Calculated properties

According to vdW-DF3-opt1, MgCuAs (P63/mmc) has a mean atomic volume of 17 Å³/atom. In experiments on MgCuAs (P4/nmm), the volume is 16.31 Å³/atom (diffraction). At the PET-OMat-S (machine-learned potential) level, PdSn (P213) shows a mean atomic volume of 19 Å³/atom. Measurements on PdSn (Pnma) find a volume of 18.74 Å³/atom (diffraction). At the PBEsol level, SrMg<sub>2</sub>Zr<sub>3</sub>N<sub>6</sub> (C2/m) shows a mean atomic volume of 13 Å³/atom. At the LDA level, K<sub>2</sub>MnCl<sub>4</sub>Br<sub>2</sub> (I4/mmm) ((001)-plane biaxial strain: +2.4%) shows a mean atomic volume of 24 Å³/atom. At the r2SCAN-L level, In<sub>4</sub>BiSb<sub>3</sub> (I4mm) (at 1 GPa) shows a mean atomic volume of 29 Å³/atom. According to r2SCAN+D3(BJ)+SOC, ZrS<sub>2</sub> (R-3m) has a mean atomic volume of 23 Å³/atom. At the BEEF-vdW level, VIr<sub>3</sub> (Pm-3m) (at 6 GPa) shows a mean atomic volume of 14 Å³/atom. In the lab, VIr3 (Pm-3m) at ambient pressure shows a volume of 13.83 Å³/atom (diffraction). According to HSE06, ZrNi<sub>6</sub>Al (P4/mmm) ((110)-plane biaxial strain: +3%) has a mean atomic volume of 12 Å³/atom. According to r2SCAN, Ge<sub>2</sub>Si (P3m1) ((0001)-plane biaxial strain: -2.25%) has a mean atomic volume of 21 Å³/atom. At the r2SCAN level, kotulskite (PdTe) shows a mean atomic volume of 22 Å³/atom. In the lab, it shows a volume of 21.17 Å³/atom (diffraction). According to HSE06, Bi<sub>2</sub>O<sub>2</sub>Te (I4/mmm) has a mean atomic volume of 20 Å³/atom. At the HSE06 level, NaRhSe<sub>2</sub> (R3m) shows a mean atomic volume of 21 Å³/atom.